As1 In4 N3 (Cm); LAK (remark: doubtful: it includes the strain energy of another functional's geometry); energy of formation: -0.04 eV/atom
In1 Li1 O2 (I41/amd), biaxially strained by -1.5% in the (001) plane; PBEsol; mean electron mass: 0.28 m_e
SiC (C2/c); PBE; mean distance from the C site to its 4 nearest neighbours: 1.788 Å
orthorhombic KNbO3; AM05; volume: 12.9 Å³/atom; vs lab value: volume = 12.94 Å³/atom (diffraction)
Al4AsSb3 (I-42m); PBEsol; lattice constant a: 6.047 Å; lattice constant c: 12.07 Å; density: 4.123 g/cm³; mean distance to the nearest neighbour: 2.554 Å; shortest distance from Al to its first shell of neighbours: 2.489 Å; longest distance from Al to its first shell of neighbours: 2.680 Å
Ir2RuCuAl8 (Cmmm); PBE; density of states within about 0.4 eV of the Fermi level: 0.420 states/eV per atom
S3 Sb4 Se1 Te2, two-dimensional crystal; r2SCAN (remark: doubtful); ionization energy: 5.27 eV
Co4 Ga1 Mn2 Sn1 (R-3m); r2SCAN; density of states within about 0.2 eV of the Fermi level: 0.510 states/eV per atom; spin polarisation near the Fermi level: 22.51 %; largest spin moment on one atom: 3.104 μB
Si4 Ti1 W2 Zr1 (Pmm2); PBE; density: 8.121 g/cm³; mean distance to the nearest neighbour: 2.601 Å; lattice constant a: 3.022 Å; lattice constant b: 8.011 Å; lattice constant c: 5.229 Å; mean distance from the Zr site to its 12 nearest neighbours: 2.890 Å
O6 Pb2 Ti1 Zr1 (Amm2); SevenNet-l3i5 (machine-learned potential) (remark: without LO-TO splitting); top optical phonon: 776 cm-1
Cd1 Hg3 S3 Te1 (P3m1); r2SCAN; volume: 28.2 Å³/atom
Ga4PN3 (P-43m), at 5 GPa; r²SCANh; calculated smallest direct gap: 0.671 eV
S1 Sn1 (P4/nmm); rev-vdW-DF2; density: 4.975 g/cm³; mean distance to the nearest neighbour: 2.741 Å; lattice constant a: 4.894 Å; lattice constant c: 4.202 Å; mean distance from the S site to its 4 nearest neighbours: 2.741 Å; vs lab value: S1 Sn1 (orthorhombic, Pnma): density = 5.22 g/cm³ (298 K)
Co2NiSn2S2 (C2/m), +1% uniaxial strain along [001]; PBE; volume: 16.3 Å³/atom
HgZnS2 (P3m1), P3m1 order with 12% unlike pairs; PBEsol; density: 6.163 g/cm³; mean distance to the nearest neighbour: 2.400 Å; lattice constant a: 3.946 Å; lattice constant c: 26.38 Å
Mn6IrNiN2 (P4/mmm), at 5 GPa; r2SCAN; density of states within about 0.2 eV of the Fermi level: 1.153 states/eV per atom
Cd5 Mg1 S3 Se3 (P3m1); PET-MAD-S 1.6 (machine-learned potential); volume: 26.6 Å³/atom
Pb2ZrSnO6 (P4mm), -3.6% uniaxial strain along [001]; GLLB-SC; mean electron mass: 0.37 m_e
Cd1 Mg1 (P-6m2); PBE; calculated band gap: 0.00 eV
Al1 O3 Y1 (R3); PBE; volume: 12.3 Å³/atom; vs lab value: Al1 O3 Y1 (P63/mmc): volume = 12.34 Å³/atom (diffraction)
Sc5GaN6 (C2/m); PBEsol; bulk modulus: 212 GPa
B1 C1 Co2 Fe2 (Pm); PBE; density of states within about 0.2 eV of the Fermi level: 0.818 states/eV per atom; spin polarisation near the Fermi level: -54.29 %; largest spin moment on one atom: 1.764 μB
Hf1 O6 Pb2 Ru1 (P4/mmm); HSE06; net moment: 0.20 μB/atom
La2 Rh1 Zn1 (P4/mmm); PET-OMat-S (machine-learned potential) (remark: without LO-TO splitting); top optical phonon: 129 cm-1
Ga1 In1 S2, two-dimensional crystal, in the InGaSe2 lattice; HSE06@PBE; calculated band gap: 1.83 eV
Al1 Ga2 In1 O6 (P-3m1); SevenNet-0+D3(BJ) (machine-learned potential); lowest optical phonon at the zone centre (negative if imaginary): 93.51 cm⁻¹
FeSi-type RuSi (P213); PBE; volume: 13.3 Å³/atom
Ge3 Sn2 Te5 (C2/m), biaxially strained by +1.5% in the (001) plane; rev-vdW-DF2; energy relative to the unstrained cell: 3.890 meV/atom; mean in-plane stress, positive in tension: 1.343 GPa
Cl6 Cs1 Li4 Rb1 (C2/m), biaxially strained by +1% in the (001) plane; PBE; lattice constant a: 6.971 Å; lattice constant b: 12.71 Å; lattice constant c: 6.888 Å; density: 2.549 g/cm³; mean distance to the nearest neighbour: 2.593 Å; shortest distance from Rb to its first shell of neighbours: 3.444 Å
monoclinic InGaO3 (C2/m), biaxially strained by -0.8% in the (001) plane; PBEsol; longest distance from In to its first shell of neighbours: 2.232 Å; strain normal to the (001) plane: 0.586 %
K1 P1 S3 (C2/m); PBE; energy of formation: -0.68 eV/atom
Hf1 O8 Ti3 (C2/m); PBEsol (remark: doubtful); mean electron mass: 0.91 m_e